DFT results

Formula & Symmetry & System & Functional & Remark & Result & experiment \\
\hline
W2MoS4Se2 & Cm & neutral Se-on-S antisite (site 1 of 4), 27-atom cell, from the pure elements & PET-OMat-S+D3(BJ) (machine-learned potential) & - & formation energy 0.59 eV & - \\
zinc-blende MgSe & F-43m & (110) surface, 8.4 Å film & HSE06@PBE & - & EA 3.22 eV & - \\
rhombohedral ScGaAl2O6 & R3 & substitutional germanium impurity at the gallium site, 1 in 4 & DFT-PBE & - & calculated maximum gap around the Fermi energy 2.893 eV; calculated energy gap between occupied and unoccupied states 0.164 eV & - \\
rock-salt MgS (0 0 1) & Fm-3m & 7.8 Å film & DFT-r2SCAN & - & VBM depth below vacuum 5.81 eV & - \\
B20 PtAl & P213 & neutral Al vacancy, 32-atom cell, Pt-rich & DFT-r2SCAN & doubtful: it includes the strain energy of another functional's geometry & formation energy 1.09 eV & - \\
BaFe2Al9 & P6/mmm & neutral Fe vacancy, 24-atom cell & MS2 & - & DOS near EF (about ±0.4 eV) 0.367 states/eV per atom & - \\
hexagonal BaTiO3 & P63/mmc & neutral Ti vacancy (site 2 of 2), 30-atom cell, from the pure elements & DFT-PBE & - & formation energy 14.42 eV & - \\
cubic AgInCr4Se8 & F-43m & neutral silver on the selenium site (next to 3 Cr and 1 In), 28-atom cell & DFT (LDA) & - & DOS near EF (about ±0.4 eV) 0.197 states/eV per atom; degree of spin polarisation around EF 52.85 %; M_tot per cell 24.12 Bohr magnetons; maximum site-projected spin moment 3.311 Bohr magnetons & - \\
tetragonal ordered KLiHf0.5Ti0.5N2 & I-42m & - & PET-OMat-S (machine-learned potential) & - & E_form -0.92 eV/atom & - \\
cubic Mn (0 0 1) & Fm-3m & 14.0 Å film & DFT-PBEsol & doubtful & calculated band gap 0.00 eV & bulk Mn (phase not stated): band gap 0 eV (a metal, no gap) \\
AgInSn & P3m1 & - & DFT-PBEsol & - & DOS near EF (about ±0.2 eV) 0.365 states/eV per atom; average band velocity magnitude at EF 10.50 10⁵ m/s; G_Hill 16.05 GPa; Hill Young's modulus EH 44.25 GPa; c11 71.60 GPa; c12 46.59 GPa & - \\
cubic ZnTe (1 1 0) & - & 8.6 Å film & DFT-HSE06 & - & VBM depth below vacuum 5.69 eV & ionisation energy 5.76 eV ((110) face) \\